Within r²SCAN, calcium-site strontium (Sr_Ca) in CaPdCuZn (space group #160) (1 of 8 replaced) is found to have a unit-cell parameter a of 4.295 Å, a lattice constant c of 14.84 Å, an average distance from the dopant site to its 14 nearest neighbors of 3.330 Å and a change in cell volume per atom of 1.396 %. Within r²SCAN, lanthanum disilicate (La2Si2O7) (space group #12) is found to have a mean atomic volume of 15 Å^3/atom. Experiment gives La2Si2O7 (P-1) a volume of 13.17 Å³/atom (diffraction). Within r²SCAN, Cd3Zn3S2Te2Se2 (space group Pm) is found to have a crystallographic density Dx of 5.294 g/cm³, a mean nearest-neighbor separation of 2.488 Å, a unit-cell parameter a of 7.265 Å, a length of lattice vector b of 4.201 Å, a lattice constant c of 10.39 Å and an angle β between the conventional lattice vectors a and c of 90.03 deg. Within EV93, Ge2ZrSnS2Se6 (space group #1) is found to have a computed bandgap energy of 0.4 eV. Within HSE, Ti2VC3 (space group #139) is found to have an electronic DOS in a window of about ±0.4 eV centered on the Fermi energy of 0.264 states/eV per atom. Within HSE, an atomically thin sheet of In2Sb4Se4Te5 (remark: doubtful) is found to have an electron affinity (EA) of 4.7 eV. ZnVAlO4 (space group Imma) was studied in GGA-PBEsol, where its electronic DOS in a window of about ±0.4 eV centered on the Fermi energy equals 0.343 states/eV per atom, its spin polarization near the Fermi level equals 98.12 % and its highest spin magnetic moment among all atomic sites equals 1.569 μB. Within r²SCAN, Ca2Sn2TeSeO12 (space group #5) is found to have a crystallographic density Dx of 5.051 g/cm³, a mean nearest-neighbor separation of 1.950 Å, a unit-cell parameter a of 11.29 Å, a length of lattice vector b of 9.024 Å, a lattice constant c of 5.204 Å and an angle β between the conventional lattice vectors a and c of 117.4 deg. Ruthenium-site manganese (Mn_Ru) in rutile-type ruthenium dioxide (1 of 8 replaced) was studied in HSE, where its highest spin magnetic moment among all atomic sites equals 2.798 μB. Within r2SCAN+rVV10, Y2Al (space group #62) is found to have an electronic DOS in a window of about ±0.4 eV centered on the Fermi energy of 0.847 states/eV per atom. Within r2SCAN+rVV10, NiIrCu12 (space group #2) is found to have a mean atomic volume of 11 Å^3/atom. Within HSE06+D3, Hf2ZrSSe5 (space group Cm) is found to have a mean atomic volume of 25 Å^3/atom. A film with its surfaces parallel to the (10-10) planes of ZrNi2Si (thickness t ≈ 10 Å (ordered-cell indices), Pt substitution at the outermost Ni sites) was studied in N12, where its computed bandgap energy equals 0.0 eV. Within HSE, a neutral S-on-Se antisite in CuIn5S4Se4 (space group P-42m) (28-atom cell, from the pure elements) (remark: doubtful: it includes the strain energy of another functional's geometry) is found to have a formation energy E_f of 0.0 eV. Within HSE, a neutral oxygen vacancy (V_O) in cubic double perovskite strontium gallium tantalate (40-atom supercell) is found to have a computed largest eigenvalue gap in the neighborhood of the Fermi level of 3.467 eV and a computed ε(lowest unoccupied) − ε(highest occupied) of 3.467 eV. Within GGA-PBEsol, GaAl2PSb2 (space group #44) is found to have a direction-averaged hole mass mh (harmonic mean) of 0.158 m₀, a Hill-averaged shear modulus GH of 33.98 GPa, a Hill-averaged Young's modulus of 85.97 GPa, a Poisson's ratio (Hill) of 0.265 and a hardness (Vickers, empirical estimate) of 5.131 GPa.